Calculated properties

At the PET-MAD-S 1.6 (machine-learned potential) level, Al2SbP (P-4m2, #115) shows a volume per atom of 24.7 Å^3/atom.

At the r2SCAN level, YScAlN3 (Amm2) shows a volume per atom of 12.1 Å^3/atom.

According to PBE+D3(BJ), elemental selenium (Se) (P3121, #152) has a volume per atom of 24.4 Å^3/atom. When it is measured, the volume is 26.10 Å³/atom (diffraction).

According to SevenNet-0 (machine-learned potential), Ba3HfSn2O9 (P4/mmm) has a volume per atom of 14.7 Å^3/atom.